Computed values

rhombohedral NaAgZn₄Sc₂O₈ [R-3m]
functional: DFT-r2SCAN
volume per atom: 12.3 Å³/atom

rhombohedral ScInS₂ [R-3m]
functional: DFT-HSE06
volume per atom: 22.8 Å³/atom

trigonal Tl₂Pd₃PtTe₆ [P-3m1]
functional: r2SCAN+rVV10
volume per atom: 26.3 Å³/atom

monoclinic Na₂Li₂NbO₄ [P2/c]
functional: DFT-r2SCAN
volume per atom: 12.1 Å³/atom

orthorhombic Cs₂HgSiSe₄ [Fddd]
functional: DFT-r2SCAN
volume per atom: 36.5 Å³/atom

orthorhombic ordered W₀.₅Mo₀.₅Ru [Pmm2]
functional: SCAN
volume per atom: 14.5 Å³/atom

rhombohedral Ba₃LaSb₃ [R3c]
functional: r2SCAN+rVV10
volume per atom: 38.6 Å³/atom

MgTe9 [C2]
functional: r2SCAN+rVV10
volume per atom: 33.2 Å³/atom

hexagonal Ni₃In₂Ga [P-6m2]
functional: DFT-PBEsol
volume per atom: 15.7 Å³/atom

tetragonal ordered Hg₀.₅Cd₀.₅Se [P-4m2]
functional: r2SCAN+rVV10
volume per atom: 28.7 Å³/atom

InMo3Tc3Se8 [R3]
functional: r2SCAN+rVV10
volume per atom: 20.8 Å³/atom

cubic ZrTi₂Mo [Fm-3m]
functional: DFT-r2SCAN
volume per atom: 17.9 Å³/atom

orthorhombic VReN₄H₄ [Pmma]
functional: r2SCAN+rVV10
volume per atom: 7.6 Å³/atom

trigonal Al₃SiCN₃ [P3m1]
functional: DFT-r2SCAN
volume per atom: 10.4 Å³/atom

trigonal CaPb₂ [P-3m1]
functional: optB86b-vdW
volume per atom: 31.7 Å³/atom

Mo8C15O8N3Cl16 [C2]
functional: r2SCAN+rVV10
volume per atom: 15.9 Å³/atom

tetragonal Re₂BeB₂ [P4/mbm]
functional: DFT-r2SCAN
volume per atom: 9.5 Å³/atom

BaAs2O6 [C2]
functional: r2SCAN+rVV10
volume per atom: 14.5 Å³/atom

rhombohedral GeSb₂I₂ [R-3m]
functional: HSE06+D3
volume per atom: 32.9 Å³/atom

hexagonal HfTi₅O₆ [P-6]
functional: r2SCAN+U
volume per atom: 10.9 Å³/atom

triclinic Rh₄Si₅Se₃ [P1]
functional: r2SCAN+rVV10
volume per atom: 16.6 Å³/atom

BaW6Br3Cl11 [R3]
functional: DFT-r2SCAN
volume per atom: 30.8 Å³/atom

hexagonal MoO₃ [P6₃/m]
functional: DFT-r2SCAN
volume per atom: 15.4 Å³/atom
expt.: MoO3 (Pnma): volume 12.69 Å³/atom (diffraction)

BaCu2O4 [Pnma]
functional: r2SCAN+U
volume per atom: 15.7 Å³/atom

Sr2LaNb4SbO8 [P21/m]
functional: DFT-r2SCAN
volume per atom: 15.6 Å³/atom

monoclinic YScTe₂Se₂ [C2/c]
functional: DFT-r2SCAN
volume per atom: 28.0 Å³/atom

Cs3Ga2(AsO4)3 [Cmc21]
functional: DFT-r2SCAN
volume per atom: 19.0 Å³/atom

Pt4TeSe3 [P3m1]
functional: vdW-DF3-opt2
volume per atom: 21.0 Å³/atom

HgGeTe [P3m1]
functional: r2SCAN+rVV10
volume per atom: 27.1 Å³/atom

monoclinic ScPSe₄ [C2/m]
functional: DFT-HSE06
volume per atom: 30.1 Å³/atom

monoclinic KCaCrO₄F [C2/c]
functional: DFT-r2SCAN
volume per atom: 16.4 Å³/atom

monoclinic Ba₄Pb₄Ti₃Nb₄O₂₄ [Cm]
functional: DFT-HSE06
volume per atom: 13.6 Å³/atom